{"compound": "Pt6HfGe4", "space_group": "P-6m2", "method": "PET-OMat-S (machine-learned potential)", "compression modulus [GPa]": 154}
{"compound": "AgCuAu2Sn2", "space_group": "Immm, #71", "system": "+1% uniaxial strain along [100]", "method": "PET-OMat-S (machine-learned potential)", "total energy per atom referenced to zero strain [meV atom⁻¹]": 0.267, "longitudinal stress in uniaxial tension (+) or compression (−) [GPa]": 0.459}
{"compound": "BiOI", "system": "sheet, +0.75% biaxial strain in its plane", "method": "r2SCAN", "ionisation energy [eV]": 6.66}
{"compound": "RbHg2ScTe4", "space_group": "I222, #23", "method": "r2SCAN", "volume [Å³/atom]": 40.0}
{"compound": "InBiS2", "space_group": "C2/m, #12", "method": "r2SCAN", "cell parameter a [angstrom]": 17.02, "cell parameter along the b axis [angstrom]": 3.764, "unit-cell parameter c [angstrom]": 6.535, "D_calc [g/cm^3]": 6.202, "⟨d_NN⟩ [angstrom]": 2.642, "angle β between the conventional lattice vectors a and c [deg]": 97.11}
{"compound": "wurtzite AlSb", "space_group": "P63mc", "method": "PBEsol", "volume [Å³/atom]": 29.3, "experiment": "AlSb (F-43m): volume = 28.86 Å³/atom (diffraction)"}
{"compound": "Sc2Mn3Fe", "space_group": "P63/mmc", "method": "r2SCAN", "remark": "doubtful", "volume [Å³/atom]": 14.1}
{"compound": "Zr8C4O", "space_group": "P-4m2, #115", "system": "+0.5% biaxial strain in the (001) plane", "method": "r2SCAN", "strain perpendicular to the (001) plane [%]": -0.334}
{"compound": "AgCu4PtSn2", "space_group": "Pmm2, #25", "method": "PET-OMat-S (machine-learned potential)", "volume [Å³/atom]": 15.6}
{"compound": "HfSn2Se6", "space_group": "C2/m", "method": "r2SCAN", "remark": "doubtful", "hole effective mass (harmonic mean over directions) [m0]": 0.561}
{"compound": "TiFe2In", "space_group": "P4/mmm", "system": "spins up-down-up-down", "method": "LDA", "total magnetic moment per atom [μB/atom]": 0.00}
{"compound": "YTaN2O", "space_group": "Ima2, #46", "method": "MACE-MPA-0 (machine-learned potential)", "elastic Debye temperature θ_D [K]": 500.6}
{"compound": "KSc2Br6", "space_group": "P-31m, #162", "method": "r2SCAN", "formation enthalpy [eV/atom]": -2.02}
{"compound": "PuO", "space_group": "R-3m", "system": "+2.4% uniaxial strain along [1-100]", "method": "MACE-MPA-0 (machine-learned potential)", "remark": "doubtful", "total energy per atom referenced to zero strain [meV atom⁻¹]": 4.196, "longitudinal stress in uniaxial tension (+) or compression (−) [GPa]": 3.732}
{"compound": "CrIrPd6", "space_group": "P4/mmm, #123", "method": "optB88-vdW", "remark": "doubtful", "near-Fermi-level density of states (DOS, window half-width ≈ 0.2 eV) [states/eV per atom]": 1.363, "spin polarisation of the electronic states near the Fermi level [%]": 22.09, "largest atomic spin magnetic moment [μB]": 2.957}
{"compound": "Pd2Ga", "space_group": "I4/mcm, #140", "method": "PET-MAD-S 1.6 (machine-learned potential)", "formation enthalpy [eV/atom]": -0.53, "experiment": "Pd2Ga (Pnma): formation enthalpy = -193.2 kJ/mol (powder, direct synthesis calorimetry)"}
{"compound": "Ga2Al4AsBi5", "space_group": "P3m1", "method": "PBEsol", "volume [Å³/atom]": 30.3}
{"compound": "Li4CaBi2", "space_group": "R-3m, #166", "method": "PBEsol", "volume [Å³/atom]": 22.5}
{"compound": "La2Rh4FeAs3", "space_group": "P-4m2, #115", "method": "PBEsol", "near-Fermi-level density of states (DOS, window half-width ≈ 0.2 eV) [states/eV per atom]": 0.576}
{"compound": "rock-salt PbTe", "space_group": "Fm-3m, #225", "method": "GFN1-xTB (tight binding)", "volume [Å³/atom]": 30.2, "experiment": "volume = 33.36 Å³/atom (120 K, diffraction)"}
{"compound": "TiMo3", "space_group": "R-3m, #166", "method": "r2SCAN", "volume [Å³/atom]": 15.7}
{"compound": "Li2MgSnTe4", "space_group": "I-4", "method": "WC", "C33 [GPa]": 35.08, "C44 [GPa]": 12.70, "Voigt-Reuss-Hill Poisson ratio ν_VRH": 0.348, "v_L (polycrystal) [km s⁻¹]": 2.961, "speed of sound (shear waves, polycrystal) [km s⁻¹]": 1.429, "elastic Debye temperature θ_D [K]": 149.4}
{"compound": "CoRh", "space_group": "P-3m1", "method": "PBEsol+SOC", "total magnetic moment per atom [μB/atom]": 0.93}
{"compound": "Mg3CdZn3O7", "space_group": "R3m, #160", "method": "HSE06", "calculated E_g [eV]": 2.09}
{"compound": "Cs2Rb2KCuP2", "space_group": "R-3m, #166", "method": "r2SCAN", "formation enthalpy [eV/atom]": -0.33}
{"compound": "Au2Cu3", "space_group": "Fdd2, #43", "method": "PET-OMAD-S (machine-learned potential)", "lowest zone-centre optic mode frequency (negative when imaginary) [cm⁻¹]": 23.62}
{"compound": "LuPd3B", "space_group": "Pm-3m, #221", "method": "HISS", "volume [Å³/atom]": 15.4, "experiment": "volume = 13.68 Å³/atom (diffraction)"}
{"compound": "Y3Sc3RhPbSi", "space_group": "P-6, #174", "system": "-1.2% biaxial strain in the (0001) plane", "method": "r2SCAN", "remark": "doubtful: the average over energy may be far from the value at the Fermi level itself, and can even change the other way", "near-Fermi-level density of states (DOS, window half-width ≈ 0.2 eV) [states/eV per atom]": 0.968}
{"compound": "TaP2", "space_group": "P6/mmm, #191", "method": "HSE06", "near-Fermi-level density of states (DOS, window half-width ≈ 0.2 eV) [states/eV per atom]": 0.498, "mean magnitude of the group velocity on the Fermi surface [10⁵ m/s]": 8.736}
{"compound": "TaW2Mo5", "space_group": "I4/mmm", "method": "r2SCAN", "near-Fermi-level density of states (DOS, window half-width ≈ 0.4 eV) [states/eV per atom]": 0.456}
{"compound": "RbIBr2", "space_group": "R-3m", "system": "-1.2% uniaxial strain along [0001]", "method": "GLLB-SC", "CBM effective mass [m0]": 1.10}
{"compound": "C11H20N2O3", "space_group": "P1, #1", "system": "at 4 GPa", "method": "r²SCAN+D3(BJ)", "volume [Å³/atom]": 6.9, "experiment": "C11H20N2O3 (P1) at ambient pressure: volume = 8.64 Å³/atom (298 K, diffraction)"}